{"formula": "strontium iron lead oxide Sr3Fe2PbO9", "sg": "P-3m1", "xc": "PBEsol", "remark": "doubtful: it relaxed to a cell whose proportions differ from the given one's by over 8%", "average volume per atom [Å³ per atom]": 12.8}
{"formula": "intermetallic Zr2InAl", "sg": "P4/mmm", "case": "biaxial ε∥ = +0.5%, (100) plane", "xc": "LDA", "average volume per atom [Å³ per atom]": 19.6}
{"formula": "zincblende beryllia", "xc": "WC", "average volume per atom [Å³ per atom]": 7.0, "experiment": "BeO (P63mc): volume = 6.90 Å³/atom (diffraction)"}
{"formula": "aluminum boride Al2B", "sg": "R-3m", "xc": "OFR2", "average volume per atom [Å³ per atom]": 12.6}
{"formula": "Pb4SiGe3", "sg": "P3m1", "case": "biaxial ε∥ = -2.25%, (10-10) plane", "xc": "PBEsol", "average volume per atom [Å³ per atom]": 30.1}
{"formula": "intermetallic In2AlBi3", "sg": "Cm", "xc": "HSE06", "average volume per atom [Å³ per atom]": 28.4}
{"formula": "CdMg2STe2", "sg": "C222", "xc": "vdW-DF", "average volume per atom [Å³ per atom]": 29.1}
{"formula": "Zn2SSe", "sg": "Pmn21", "xc": "PET-OMat-S (machine-learned potential)", "average volume per atom [Å³ per atom]": 21.8}
{"formula": "YRhH6", "sg": "R-3m", "xc": "PET-OMAD-S (machine-learned potential)", "average volume per atom [Å³ per atom]": 7.9}
{"formula": "Li5AlO4", "sg": "P2/m", "xc": "TPSS", "average volume per atom [Å³ per atom]": 7.9, "experiment": "Li5AlO4 (Pmmn): volume = 9.36 Å³/atom (diffraction)"}
{"formula": "tetradymite-type Sb2SeTe2", "case": "pressurized to 4 GPa", "xc": "LDA", "average volume per atom [Å³ per atom]": 27.8, "experiment": "Sb2SeTe2 (R-3m) at ambient pressure: volume = 30.32 Å³/atom (302 K, diffraction)"}
{"formula": "B1 barium monoxide", "case": "pressurized to 1 GPa", "xc": "PBEsol", "average volume per atom [Å³ per atom]": 20.4}
{"formula": "CdSnSSe", "sg": "P-6m2", "xc": "HISS+SOC", "average volume per atom [Å³ per atom]": 23.8}
{"formula": "β-germanium(IV) nitride", "sg": "P63/m", "case": "pressurized to 5 GPa", "xc": "r²SCAN+D3(BJ)-ATM", "average volume per atom [Å³ per atom]": 12.0}
{"formula": "intermetallic ZrPdAg", "sg": "I4mm", "xc": "PET-OMat-S (machine-learned potential)", "average volume per atom [Å³ per atom]": 18.3}
{"formula": "intermetallic NbPtGa", "sg": "F-43m", "case": "-1% axial strain in the [001] direction", "xc": "PBEsol", "average volume per atom [Å³ per atom]": 17.9}